Computed values

Compound, Space group, Case, Theory, Remark, Result, experiment
Rb2AuAgS2, "C2/m, no. 12", -, LDA, doubtful: it includes the strain energy of another functional's geometry, enthalpy of formation -0.70 eV/atom, -
Ga4CO4, "I-4, no. 82", -, HSE06, -, theoretical E_g^dir 3.475 eV, -
Ti2Te, "P63/mmc, no. 194", -, TM, -, volume per atom 19.5 Å^3/atom, -
AlSbSe3, "C2/m, no. 12", -, N12, doubtful: it includes the strain energy of another functional's geometry, enthalpy of formation -0.39 eV/atom, -
In2O3, "C2/m, no. 12", +1.5% uniaxial strain along [100], HSE06, -, maximum first-shell bond length around indium 2.534 Å; average lateral strain -0.520 %, -
GaAlAsSb, "Pmc21, no. 26", +1% biaxial strain in the (100) plane, PET-MAD-S 1.6+D3(BJ) (machine-learned potential), without LO-TO splitting, top zone-centre optical mode 353 cm-1, -
VRe, "Pm-3m, no. 221", -, PBEsol+SOC, -, mean density of states in a window of roughly ±0.2 eV centred on E_F 0.469 states/eV per atom; mean carrier speed at the Fermi energy 5.051 10⁵ m/s, -
TaNbRu2, "Imma, no. 74", -, r²SCAN, -, volume per atom 15.8 Å^3/atom, -
SeS, "P1, no. 1", +1.5% biaxial strain in the (010) plane, r2SCAN+rVV10, doubtful: it relaxed to a cell whose proportions differ from the given one's by over 8%, "energy relative to the unstrained structure 1.945 meV atom⁻¹; average in-plane normal stress (+ tensile, − compressive) 0.817 GPa", -
SrTiIr, P4/nmm, -, r²SCAN, -, ab-plane electron-phonon resistivity at 300 K 66.95 micro-ohm cm; phonon-limited electrical resistivity ρ_c at 300 K 322.0 micro-ohm cm; λ_e-ph 0.804; electron MFP at 300 K 2.683 nm, -
Sc3AsS2, C2/m, -, HSE06, -, mean density of states in a window of roughly ±0.4 eV centred on E_F 0.359 states/eV per atom, -
CsLiTeBr5Cl, "P1, no. 1", -, PET-OMAD-S (machine-learned potential), -, B_0 11 GPa, -
β-HgS, "F-43m, no. 216", +1% uniaxial strain along [001], optPBE-vdW, -, theoretical electronic band gap 0.00 eV, "HgS (F-43m): optical gap 0.54 eV (film, absorption edge from transmission and reflection)"
PtPdSe4, "C2/m, no. 12", +1.5% biaxial strain in the (100) plane, HSE06+D3(BJ), -, "mean density of states in a window of roughly ±0.2 eV centred on E_F 0.220 states/eV per atom; energy relative to the unstrained structure 5.280 meV atom⁻¹; average in-plane normal stress (+ tensile, − compressive) 2.987 GPa", -
LaTi2PdAu, I4mm, -, r²SCAN, -, mass density 8.295 g cm⁻³; average nearest-neighbor distance ⟨d_NN⟩ 2.744 Å; a-axis lattice constant 4.470 Å; c lattice constant 10.78 Å; average of the 5 shortest interatomic distances from the Au site 2.663 Å, -
CO2, "C2, no. 5", "-3% biaxial strain in the (001) plane, other dimensions held", r2SCAN+D3(BJ), -, theoretical E_g^dir 8.873 eV, -